{"compound": "SrNbSbS6", "space_group": "No. 149", "system": "+3% uniaxial strain along [0001]", "method": "MACE-MPA-0 (machine-learned potential)", "volume per atom [Å3/atom]": 26.5}
{"compound": "ordered Hf0.25Zr0.25Ti0.5N", "space_group": "No. 47", "system": "+1.2% biaxial strain in the (100) plane", "method": "PBEsol", "longest Hf–neighbour distance in the first coordination sphere [Å]": 2.218, "strain along the (100) plane normal [%]": -0.716}
{"compound": "Ba2HfO4", "space_group": "No. 139", "method": "PBEsol", "calculated bandgap [eV]": 3.37}
{"compound": "Co3Ni5Si8", "space_group": "No. 6", "method": "PBE", "density of electronic states g(E) within roughly 0.4 eV on either side of the Fermi level [states/eV per atom]": 0.337}
{"compound": "Ta3AlC2", "space_group": "P63/mmc", "method": "PBE", "density of electronic states g(E) within roughly 0.4 eV on either side of the Fermi level [states/eV per atom]": 0.194}
{"compound": "AuAgCu2", "space_group": "No. 123", "method": "PBE", "remark": "doubtful: it relaxed to a cell whose proportions differ from the given one's by over 8%", "lowest optical phonon frequency at Γ (imaginary shown as negative) [cm⁻¹]": 76.95}
{"compound": "InGa2Sb2As", "space_group": "No. 8", "method": "r²SCAN", "average Sb-site bond length (4 nearest neighbors) [Å]": 2.710}
{"compound": "Ba2ZrTiO6", "space_group": "P4/mmm", "system": "+2.4% uniaxial strain along [001]", "method": "PBEsol", "calculated bandgap [eV]": 1.80, "expt.": "unstrained Ba2ZrTiO6 (alloy, Pm-3m): band gap 3.3 eV (diffuse reflectance)"}